DFT results

We ran PBE+D3(BJ) on magnesium telluride (MgTe) [Fm-3m] and found that its mean atomic volume is 25 A^3/atom. In the lab, MgTe (P63mc) shows a volume of 32.42 Å³/atom (diffraction). We ran GFN1-xTB (tight binding) on WMoS2Se2 [P-6m2] (+0.5% uniaxial strain along [1-100]) (remark: doubtful: it relaxed to a cell whose proportions differ from the given one's by over 8%) and found that its hole eff. mass (directional harmonic avg.) is 1.086 m_0, its strain energy is 0.218 meV atom⁻¹ and its σ (uniaxial, tension positive) is 0.777 GPa. We ran DFT-r2SCAN on titanium tantalum vanadium silicide (Ti2TaVSi4) [Pmmm] (+0.75% axial strain in the [010] direction) and found that its distance from Ta to its farthest first-shell neighbor is 2.920 angstrom and its mean ε_trans is -0.157 %. We ran DFT-PBE on copper tin germanide (Cu6SnGe) [Pmm2] (+0.8% axial strain in the [010] direction) and found that its mean atomic volume is 14 A^3/atom. We ran PW91 on rutile MnF2 (remark: not the ground state) and found that its softest optical mode frequency at q = 0 (negative if unstable) is -55.04 cm⁻¹. When Ti2Ni2GeSi3 [Pm] (on the lattice of Hf2Ni2GeSi3) is calculated with RPBE, the near-Fermi-level density of states (DOS, window half-width ≈ 0.2 eV) is 0.646 states/eV per atom. We ran BLYP on half-Heusler NbFeSb and found that its Hill shear modulus is 67.76 GPa, its Young's modulus E in the Hill approximation is 176.0 GPa, its single-crystal elastic constant C11 is 270.1 GPa, its single-crystal elastic constant C12 is 83.74 GPa and its single-crystal elastic constant C44 is 54.64 GPa. When Ti2Se [P-3m1] is calculated with MS2 (remark: doubtful), the near-Fermi-level density of states (DOS, window half-width ≈ 0.2 eV) is 0.401 states/eV per atom. We ran HSE06@PBE on HfSiC2 [R3m] ((0001) plane strained biaxially by +0.75%) and found that its calculated direct gap Eg,dir is 2.169 eV. When PbZrCO [P3m1] is calculated with rSCAN (remark: doubtful: it includes the strain energy of another functional's geometry), the E_f is -0.7 eV/atom. When lead tin zirconium oxide (Pb2SnZrO6) [P4/mmm] is calculated with DFT-r2SCAN (remark: doubtful), the hole eff. mass (directional harmonic avg.) is 0.551 m_0. We ran AM05 on the Hf-Nb compound Hf2Nb [P-3m1] (pressurized to 1 GPa) and found that its near-Fermi-level density of states (DOS, window half-width ≈ 0.2 eV) is 0.984 states/eV per atom. We ran DFT-PBE on ZrFe6Ge6 [P6/mmm] and found that its mean atomic volume is 14 A^3/atom. In experiments on ZrFe6Ge6 (P6/mmm), the volume is 13.59 Å³/atom (diffraction). We ran DFT-PBEsol on Ta4V2C3N3 [P-62m] and found that its E_f is -0.8 eV/atom. When paraelectric LiTaO3 (pressurized to 4 GPa) is calculated with DFT-PBEsol, the calculated bandgap energy is 3.3 eV. In the lab, LiTaO3 (R3c) at ambient pressure shows a band gap of 4.7 eV. We ran DFT-r2SCAN on Ba4Co6MoO16 [Fmm2] and found that its maximum local spin moment is 2.860 μ_B.